Computed values

MnCoAl₂ in P4/mmm, in the MnCoZn₂ lattice; DFT-PBEsol; magnetic moment per atom 0.77 μB/atom
WCo2 in Fd-3m; TM; magnetic moment per atom 0.46 μB/atom
SmCoSi in P4/nmm; PBEsol+SOC; magnetic moment per atom 1.99 μB/atom
MnPt₃ in P4/mmm, ε_biax = +2.4% in the (001) plane, all other strains zero; DFT-PBEsol; magnetic moment per atom 0.00 μB/atom; vs lab value: unstrained MnPt3 (Cu3Au type, Pm-3m): saturation moment per atom 1.01 μB (0 K, ordered state)
Fe3Ni2 in P4/mmm; DFT (LDA); magnetic moment per atom 1.67 μB/atom; vs lab value: Fe0.6Ni0.4 (alloy, Fm-3m): saturation moment per atom 1.8 μB (experimental value quoted from Swartzendruber et al.)
Sr₂Ag₂CoO₂Se₂ in I4/mmm; SOGGA11; magnetic moment per atom 0.26 μB/atom
MnW₃Co₈ in P4̄m2; HSE12; magnetic moment per atom 1.68 μB/atom
Cr₃Ir₁₃ in Amm2; r2SCAN+rVV10 (remark: doubtful); magnetic moment per atom 0.34 μB/atom
Co₂NiGa in P4/mmm, uudd state; TM; magnetic moment per atom 0.00 μB/atom
Fe3Au8 in C2/m; AM05; magnetic moment per atom 0.88 μB/atom
CrV₂MoO₆ in R3, biaxially strained by -1.6% in the (0001) plane; MS0 (remark: doubtful); magnetic moment per atom 0.01 μB/atom
UFeGa in P6̄2m; mBEEF (remark: doubtful); magnetic moment per atom 0.26 μB/atom
CsRbMnCl₄Br₂ in I4̄m2; DFT-PBEsol; magnetic moment per atom 0.33 μB/atom
MgCrFe2B4 in Pmmm; DFT-r2SCAN; magnetic moment per atom 0.36 μB/atom
LiCoCl3 in Cmc21; DFT-PBEsol; magnetic moment per atom 0.60 μB/atom
TaRuFe₂ in P4/mmm; MS1; magnetic moment per atom 0.67 μB/atom